Simulation summary

We ran LDA on tetragonal RuPt2AuAl2 (P-4m2, #115) and found that its theoretical band gap is 0.0 eV. We ran DD-r2SCANH on Sc2In2AlN5 (R3m) (at 4 GPa) and found that its theoretical band gap is 3.1 eV. Measurements on Si0.5Ge0.5 (alloy, amorphous) find an optical gap of 1.43 eV (film, hydrogenated a-Si,Ge:H, about 50 at.% Ge, magnetron sputtered, Tauc plot). We ran HSE06 on orthorhombic SiGe (Pmma, #51) (+4.5% (010) biaxial strain, out-of-plane dimension fixed) and found that its theoretical band gap is 0.4 eV. When orthorhombic La2SeSF2 (Imm2, #44) is calculated with r2SCAN, the theoretical band gap is 1.9 eV. When NbPd2 (Immm) is calculated with HISS, the theoretical band gap is 0.0 eV. We ran LDA (VWN) on rhombohedral Sc2CS (R3m, #160) (ε_biax = +1% in the (0001) plane) (remark: doubtful: the gap is so narrow that the bands may be crossed or inverted) and found that its theoretical band gap is 0.1 eV. When monoclinic Rb3BAs2 (C2/c, #15) (pressure: 4.5 GPa) is calculated with PBEsol0, the theoretical band gap is 3.0 eV. Measurements on unstrained SiP (Cmc21) find a band gap of 1.71 eV. When trigonal silicon phosphide (SiP) (P-3m1, #164) (ε_biax = -0.5% in the (0001) plane) is calculated with HSE06+D3(BJ), the theoretical band gap is 1.1 eV. We ran optB86b-vdW on tetragonal Ti2TaNbGe2 (P-4m2, #115) and found that its theoretical band gap is 0.0 eV. When monoclinic Rb2Pb2STe2 (C2/m, #12) is calculated with LDA, the theoretical band gap is 0.9 eV. We ran HSE06 on Mg5SeTe4 (I-4m2) (-3% biaxial strain in the (001) plane) and found that its theoretical band gap is 3.0 eV. We ran r2SCAN on triclinic AgAuAlAsS4 (P1, #1) and found that its theoretical band gap is 1.9 eV.